Simulation summary

Ag (Im-3m); WC; D(E) averaged from about 0.2 eV below to about 0.2 eV above E<sub>F</sub>: 0.280 states/eV per atom; average electron speed at the Fermi level: 13.72 10⁵ m/s; C<sub>11</sub>: 108.9 GPa; C<sub>12</sub>: 119.6 GPa; C<sub>44</sub>: 65.22 GPa
γ′-AlNi<sub>3</sub>, in the MnNi<sub>3</sub> lattice; GGA-PBE; D(E) averaged from about 0.2 eV below to about 0.2 eV above E<sub>F</sub>: 0.961 states/eV per atom; spin polarization ratio near the Fermi energy: -33.97 %; highest spin magnetic moment among all atomic sites: 0.217 μB [lab value: unstrained AlNi3 (cubic Cu3Au type (L1_2), Pm-3m): ordered moment 0.075 μB (for Ni, magnetisation)]
bcc Zr; GGA-PBE; D(E) averaged from about 0.2 eV below to about 0.2 eV above E<sub>F</sub>: 1.827 states/eV per atom; average electron speed at the Fermi level: 4.009 10⁵ m/s
Hf<sub>3</sub>Nb<sub>3</sub>C<sub>4</sub> (P3m1), at 4 GPa; SCAN; D(E) averaged from about 0.2 eV below to about 0.2 eV above E<sub>F</sub>: 0.561 states/eV per atom
CsCl-type RuSi; GGA-PBEsol; D(E) averaged from about 0.2 eV below to about 0.2 eV above E<sub>F</sub>: 0.116 states/eV per atom; VRH shear modulus G: 120.6 GPa; polycrystalline Young's modulus (Hill): 316.2 GPa; relative energy vs. the P213 polymorph: -13.73 meV per atom; Voigt-Reuss-Hill Poisson ratio ν<sub>VRH</sub>: 0.311; speed of sound (longitudinal, polycrystalline): 7.110 km/s
LiAg<sub>3</sub>Pd<sub>2</sub>H<sub>4</sub> (Amm2), -1% [100] uniaxial strain; MS2; D(E) averaged from about 0.2 eV below to about 0.2 eV above E<sub>F</sub>: 0.127 states/eV per atom
Pb<sub>2</sub>ZrRuO<sub>6</sub> (P4/mmm); GGA-PBEsol; D(E) averaged from about 0.2 eV below to about 0.2 eV above E<sub>F</sub>: 0.344 states/eV per atom; spin polarization ratio near the Fermi energy: -5.20 %
Pt2NiPdGe2Si2 (Pm); GGA-PBEsol; D(E) averaged from about 0.2 eV below to about 0.2 eV above E<sub>F</sub>: 0.293 states/eV per atom
CaCdSn<sub>2</sub> (P4/mmm), under biaxial strain of +2.4% in the (001) plane; DFT-LDA; D(E) averaged from about 0.2 eV below to about 0.2 eV above E<sub>F</sub>: 0.426 states/eV per atom
Co<sub>2</sub>InGe (Fm-3m); r2SCAN meta-GGA; D(E) averaged from about 0.2 eV below to about 0.2 eV above E<sub>F</sub>: 0.369 states/eV per atom; average electron speed at the Fermi level: 5.851 10⁵ m/s; spin polarization ratio near the Fermi energy: -2.11 %; highest spin magnetic moment among all atomic sites: 0.955 μB
TaC (P-62m), in the TaN lattice; GGA-PBE; D(E) averaged from about 0.2 eV below to about 0.2 eV above E<sub>F</sub>: 0.660 states/eV per atom
TiWO5 (Amm2), +1.6% uniaxial strain along [010]; BLYP; D(E) averaged from about 0.2 eV below to about 0.2 eV above E<sub>F</sub>: 0.086 states/eV per atom; E(ε) − E(0): 3.062 meV per atom; longitudinal stress in uniaxial tension (+) or compression (−): 4.476 GPa
AgCrSeTe (R3m), under biaxial strain of +3% in the (0001) plane, other dimensions fixed; r2SCAN meta-GGA; D(E) averaged from about 0.2 eV below to about 0.2 eV above E<sub>F</sub>: 0.456 states/eV per atom; average electron speed at the Fermi level: 3.682 10⁵ m/s; spin polarization ratio near the Fermi energy: 97.69 %; highest spin magnetic moment among all atomic sites: 3.466 μB
Cu<sub>3</sub>Se<sub>2</sub> (Cmm2); SCAN; D(E) averaged from about 0.2 eV below to about 0.2 eV above E<sub>F</sub>: 0.837 states/eV per atom
Mg<sub>3</sub>Cu<sub>2</sub>O<sub>5</sub> (R-3m); GGA-PBE; D(E) averaged from about 0.2 eV below to about 0.2 eV above E<sub>F</sub>: 0.725 states/eV per atom; spin polarization ratio near the Fermi energy: -100 %; highest spin magnetic moment among all atomic sites: 0.649 μB
cubic perovskite CaMoO<sub>3</sub>; GGA-PBEsol; D(E) averaged from about 0.2 eV below to about 0.2 eV above E<sub>F</sub>: 0.363 states/eV per atom